DFT results

At the GGA-PBE level, FeCr3C4 (space group Pmmm) shows a density of states within about 0.2 eV of the Fermi level of 0.748 states/eV per atom, a spin polarisation near the Fermi level of -0.97 % and a largest spin moment on one atom of 1.599 μB. According to AM05, gold(III) oxide (Au2O3) (space group Fdd2) has a hole mass (harmonic mean over directions) of 2.211 m_e. At the rev-vdW-DF2 level, Mo2STe3 (space group P3m1) (-2% biaxial strain in the (0001) plane) shows a computed band gap of 0.42 eV. According to GGA-PBE, Li2TaNbO6 (space group R3) (remark: doubtful) has a mean electron effective mass of 1.24 electron masses. At the GGA-PBE level, Ba2SbNbO6 (space group P4/mmm) (remark: doubtful) shows a density of states within about 0.2 eV of the Fermi level of 0.170 states/eV per atom. At the PET-MAD-S 1.6 (machine-learned potential) level, ordered Ca0.75Sr0.25 (space group P6_3/mmc) shows a formation energy of 0.01 eV per atom. According to GFN1-xTB (tight binding), a 2D sheet of tungsten diselenide (WSe2) (+6% in-plane uniaxial strain perpendicular to the shortest lattice vector) has an energy relative to the unstrained cell of 39.44 meV/atom and a uniaxial stress, positive in tension of 6.010 N/m. At the PET-MAD-S 1.6+D3(BJ) (machine-learned potential) level, Sb2SSeTe (space group R3m) shows a shear modulus (Hill average) of 20.31 GPa, a Young's modulus (Hill average) of 51.54 GPa, an elastic constant C11 of 75.24 GPa, an elastic constant C12 of 24.56 GPa, an elastic constant C13 of 24.14 GPa and an elastic constant C33 of 47.11 GPa. At the GGA-PBE level, La2ScTl9 (space group P-3m1) (constrained to the La2ScIn9 lattice) shows a computed band gap of 0.00 eV. At the GGA-PBE level, LaYTi2O6 (space group P4/mmm) shows a formation energy of -3.06 eV per atom. According to GGA-PBE, orthorhombic cesium lead bromide (space group Pnma) has a volume of 40.3 Å³ per atom. In the lab, it shows a volume of 39.66 Å³/atom (293 K, diffraction). At the PET-OMat-S (machine-learned potential) level, ordered Si2.5Ge0.5C2 (space group Imm2) shows a volume of 12.1 Å³ per atom.